Calculated properties

Formula; Symmetry; System; Theory; Remark; Result
K2MnCrSe4; I-4, No. 82; -; DFT-PBE; -; "theoretical density 3.46 g/cm^3; decomposition energy ΔEd (compound minus competing phases) 101 meV atom⁻¹; cohesion energy 3.25 eV per atom; density of states at the Fermi level 0.06 per eV per atom"
MnInO3; P63cm; -; a learned potential, at 300 K with vibrations, on a structure that the potential relaxed and DFT didn't; -; volume at 300 K from a machine-learned potential including vibrational effects 11.54 Å³/atom
KHBPO5; P1; -; DFT-r2SCAN; -; total magnetic moment per atom 0.00 Bohr magnetons per atom
Si2O3Br2; C2, No. 5; -; rev-vdW-DF2; -; total magnetic moment per atom 0.00 Bohr magnetons per atom
DyPdPtIn; P4/nmm, No. 129; -; DFT-PBE; 4f moments left out; total magnetic moment per atom 0.00 Bohr magnetons per atom
sodium hexafluoroniobate; R-3, No. 148; -; DFT-r2SCAN; -; total magnetic moment per atom 0.00 Bohr magnetons per atom
CoC4N3; C2/m, No. 12; -; r²SCAN+rVV10; -; volume per atom 12.5 Å³/atom
YTiB4; P6/mmm, No. 191; -; DFT-r2SCAN; -; volume per atom 10.2 Å³/atom
sodium iron(III) sulfate; C2/m, No. 12; -; r²SCAN+U; -; volume per atom 12.3 Å³/atom
MnFe2S4; R3m; pH: 7; a Pourbaix diagram (r²SCAN+rVV10, with tabulated energies of ions and oxides); -; "Pourbaix decomposition energy at pH 7 and 1.23 V 4.76 eV per atom; dissolved plus gaseous atom fraction on an O- and H-free basis (pH = 7, E = 1.23 V) 57 %; volume of oxygen-bearing solid decomposition products relative to the original volume at 1.23 V and pH 7 0.6"
EuSi(PO4)2; C2/m, No. 12; -; DFT-HSE06; -; "maximum on-site magnetic moment 6.85 Bohr magnetons; magnetization 0.57 T; energy of the lowest non-ferromagnetic order relative to the ferromagnetic state 0.0 meV per magnetic atom"
LiCaCo(OH)6; P1, No. 1; -; r²SCAN+rVV10; -; "theoretical density 2.94 g/cm^3; decomposition energy ΔEd (compound minus competing phases) 42 meV atom⁻¹; cohesion energy 4.21 eV per atom"